When the (001) facet of keatite (silica) (film thickness 4.6 Å) is calculated with PBEsol, the ionization potential is 6.58 eV. When SiO2 (amorphous) is measured, the ionisation energy is 9.4 eV.

When a two-dimensional structure of rhombohedral gallium(II) sulfide (GaS) [R3m] (thickness of 2 layers) is calculated with PBE+D3(BJ), the ionization potential is 5.92 eV. In the lab, GaS (P63/mmc) shows an ionisation energy of 6.5 eV (ultraviolet photoemission in ultrahigh vacuum).

We ran HSE06@PBE on the (111) surface of PbF2 [Fm-3m] (10.2 Å film) and found that its ionization potential is 7.62 eV.

When a two-dimensional structure of trigonal platinum disulfide (PtS2) [P-3m1] (thickness of 3 layers) is calculated with PBE+D3(BJ), the ionization potential is 5.41 eV.

We ran HSE06@PBE on a two-dimensional structure of monoclinic In4Se3S [C2/m] (1-layer-thick film) (remark: doubtful) and found that its ionization potential is 6.53 eV.

When the (11-20) facet of rhombohedral InAlAsBi [R3m] (film thickness 6.7 Å) is calculated with PBE, the ionization potential is 4.64 eV.

We ran HSE06@PBE on the (11-20) surface of LiGaS2 [R3m] (3.6 Å film) and found that its ionization potential is 7.26 eV.

When a neutral selenium-site vacancy (VSe) (site 1 of 3) in a sheet of Mo4Se7S (36 atoms/cell) is calculated with PBEsol (remark: doubtful), the ionization potential is 5.40 eV.

When a two-dimensional structure of 1T-hafnium disulfide [P-3m1] (thickness of 4 layers) is calculated with PBE0@PBE, the ionization potential is 7.25 eV.

When the (100) facet of orthorhombic zirconium germanate (ZrGeO4) [Cmmm] (film thickness 13.1 Å) is calculated with PBEsol, the ionization potential is 7.77 eV.

When a two-dimensional structure of Al3GaN4 is calculated with PBE, the ionization potential is 5.30 eV.

When a sheet of ZrSe3 [P21/m] (1 layer) is calculated with r2SCAN+rVV10, the ionization potential is 5.64 eV.

We ran PBE on the (100) facet of tetragonal BaSrZr2O6 [I-42m] (film thickness 5.9 Å) and found that its ionization potential is 4.98 eV.

When a slab cut parallel to the (100) plane of zirconia (ZrO2) (slab thickness of about 8 Å) is calculated with LDA, the ionization potential is 7.64 eV.

When the (11-20) facet of trigonal MnZnS2 [P3m1] (film thickness 5.8 Å) is calculated with HSE06 (remark: not the ground state), the ionization potential is 6.06 eV.

When a sheet of SnSSe [P63mc] (4 layers) is calculated with r2SCAN+D3(BJ) (remark: doubtful), the ionization potential is 6.68 eV.

When a sheet of Sb2Se2Te [R-3m] (2 layers) is calculated with LDA, the ionization potential is 5.37 eV.

When a two-dimensional structure of Hf2ZrSnSe8 is calculated with HSE06 (remark: doubtful: the k-points may have missed a band edge, or a crossing of bands), the ionization potential is 6.35 eV.

We ran PBEsol on the (100) facet of monoclinic SnGeSi [C2/m] (6.2-Å-thick slab passivated with hydrogen) and found that its ionization potential is 4.71 eV.

When the (11-20) surface of In2AlP2As [P3m1] (4.1 Å film) is calculated with PBEsol, the ionization potential is 5.52 eV.

We ran PBE+D3 on a neutral sulfur-site vacancy (VS) in a sheet of Ga2SeS (32 atoms/cell) and found that its ionization potential is 5.64 eV.

When a slab cut parallel to the (11-20) plane of Na2HCl (film thickness ~7 Å, {110}-oriented with respect to the parent cubic axes, Br in place of the outermost Cl) is calculated with LDA, the ionization potential is 5.21 eV.

We ran PBEsol+D3(BJ) on the (100) facet of perovskite magnesium metagermanate [Pnma] (film thickness 7.7 Å) and found that its ionization potential is 6.43 eV.

When the (10-10) surface of wurtzite ZnO [P63mc] (11.2 Å film) is calculated with RPBE+D3, the ionization potential is 5.58 eV. Measurements on it find an ionisation energy of 7.82 eV ((10-10) face).

When a two-dimensional structure of zirconium disulfide (ZrS2) is calculated with PBE, the ionization potential is 6.36 eV.

We ran LAK on the (11-20) facet of trigonal SnGe2SeTe2 [P3m1] (film thickness 8.4 Å) and found that its ionization potential is 4.87 eV.

When the (0001) facet of trigonal tellurium [P3_121] (film thickness 6.0 Å) is calculated with SCAN, the ionization potential is 5.80 eV. Experiment gives Te (P3121) an ionisation energy of 4.9 eV (sum of gap and electron affinity).

When the (11-20) facet of trigonal CaCd2As2 [P-3m1] (film thickness 4.5 Å) is calculated with HSE06@PBE, the ionization potential is 5.06 eV.

We ran HSE06@PBE on the (10-10) facet of hexagonal Ge3Si [P6_3mc] (3.4-Å-thick slab passivated with hydrogen) and found that its ionization potential is 5.27 eV.

When a two-dimensional structure of 2H β-gallium selenide (1-layer-thick film) is calculated with r2SCAN+D4, the ionization potential is 6.12 eV. Experiment gives GaSe (phase not stated) an ionisation energy of 5.4 eV.

We ran r2SCAN on a sheet of InGaSSe [R3m] (2 layers) (remark: doubtful) and found that its ionization potential is 5.81 eV.

We ran PBE on the (11-20) facet of rhombohedral InAlAsSb [R3m] (film thickness 4.4 Å) and found that its ionization potential is 5.19 eV.